## Ti₆Al₂P (space group No. 189)
HSE06 results
N(E) within ~0.4 eV of EF: 0.546 states/eV per atom

## PbCdOCl₂ (space group No. 14), (010) face, 6.0 Å film
HSEsol results
E_vac − E_CBM: 3.3 eV

## Ni2V2O7 (space group C2/m), N substituting for O (2-fold site), 1 in 21
HSE06 results
calculated max. energy gap near EF: 1.780 eV
calculated highest occupied to lowest unoccupied eigenvalue gap: 0.000 eV
total spin moment ms of the cell: 11 μB
maximum spin magnetic moment on a single atom: 1.737 μB

## Sr3Lu4O9 (space group R3)
r2SCAN results
conduction-band effective mass: 0.42 mₑ

## SrPdSb (space group I41md)
SevenNet-l3i5 (machine-learned potential) results
minimum optical phonon frequency ω_min at the Γ point (imaginary modes negative): 44.94 1/cm

## CrRh₈ (space group No. 139)
vdW-DF-C09 results
N(E) within ~0.2 eV of EF: 1.021 states/eV per atom

## La₃Cu (space group No. 44), (100) face, 3.6 Å film
BEEF-vdW results
calculated band-gap energy: 0.0 eV

## PdPt₃Te₈ (space group No. 148)
PBEsol results
remark: doubtful: differences from other cells or methods may come from unequal k-meshes, smearings or other settings
elastic tensor component C44: 34.05 GPa

## Cd₂HgO₃ (space group No. 166), Au_Cd, 1 in 8
HSE06 results
calculated max. energy gap near EF: 1.184 eV
calculated highest occupied to lowest unoccupied eigenvalue gap: 0.000 eV

## SnCl2 (space group C2/m), neutral Sn vacancy (5-fold site), 27-atom cell, Cl-rich
SOGGA results
remark: doubtful: it includes the strain energy of another functional's geometry
ΔEf: -1.9 eV

## CeCuOS (space group P4/nmm)
PBEsol results
V/N: 15 Å³/atom
observed: volume 16.06 Å³/atom (diffraction)

## ordered Ga₀.₂Al₀.₈As₀.₂Sb₀.₈ (space group No. 44), (100) face, 6.4 Å film
PBEsol results
surface energy: 0.7 J m⁻²

## Al₃BN₂P₂ (space group No. 156), (112̄0) face, 8.2 Å film
vdW-DF-cx results
remark: doubtful: it includes the strain energy of another functional's geometry
surface energy: 0.9 J m⁻²

## Pt₄Pd₃Al (space group No. 12), Zn_Al, 1 in 4
HSE06 results
substitution energy E_sub: 1.6 eV

## BaSnO3 (space group R-3), (11-20) surface, 5.7 Å film
PBEsol results
E_vac − E_VBM: 5.5 eV
observed: BaSnO3 (Pm-3m): ionisation energy 7.01 eV

## Ba₂AuSn₃ (space group No. 69), Sb_Sn (site 1 of 2), 1 in 12
vdW-DF2 results
remark: doubtful: it includes the strain energy of another functional's geometry
substitution energy E_sub: -0.1 eV

## HfPd₂In (space group No. 123), (110) face, 9.5 Å film
PBEsol results
N(E) within ~0.2 eV of EF: 0.544 states/eV per atom

## AuInTe₂ (space group No. 121), (001) face, 6.9 Å film
LDA results
E_vac − E_VBM: 5.9 eV

## NiAuSn₄ (space group No. 123)
PBEsol results
minimum optical phonon frequency ω_min at the Γ point (imaginary modes negative): 59.02 1/cm

## Mg₂Pt₆B (space group No. 123), Ptᵢ⁰, 36-atom cell, from the pure elements
HSE06 results
remark: doubtful: it includes the strain energy of another functional's geometry
ΔEf: 2.2 eV

## CoPtSe₄, atomically thin sheet
LDA results
N(E) within ~0.4 eV of EF: 0.838 states/eV per atom

## Sc4S (space group R-3m), N substituting for S, 1 in 7
r2SCAN results
N(E) within ~0.4 eV of EF: 1.243 states/eV per atom

## SrHOBr (space group No. 12), (010) face, 6.4 Å film
HISS results
remark: doubtful: it includes the strain energy of another functional's geometry
surface energy: 0.4 J m⁻²

## SrCaPtAl (space group No. 160), (112̄0) face, 8.6 Å film
PBEsol results
remark: doubtful
N(E) within ~0.2 eV of EF: 0.745 states/eV per atom